First-principles data

compound, space group, functional, remark, result
EuI3La2O3, Pmmn, "the Hubbard-I limit (on PBEsol, with multiplets scaled to measurement)", -, valence of the lanthanide in the Hubbard-I limit 3; charge-transfer energy from the filled bands to the 4f shell 2.1 eV
SrTiF6, Fm-3m, r²SCAN, -, volume 19.7 Å³/atom
BiRhY, P-62m, r²SCAN, -, volume 22.2 Å³/atom
Na4LiF5, I4/mmm, r²SCAN, -, formation energy -2.96 eV/atom
F6MgNi2, P4_2/mnm, r2SCAN+rVV10, -, formation energy -2.80 eV/atom
cesium trichlorotitanate(III), P6_3/mmc, r2SCAN+U+rVV10, the magnetic order is undecided, net magnetic moment 0.00 μB/atom
Ge2LaPd3, P6/mmm, r²SCAN, -, net magnetic moment 0.00 μB/atom
lithium trifluoroberyllate, Pbca, r2SCAN0, -, net magnetic moment 0.00 μB/atom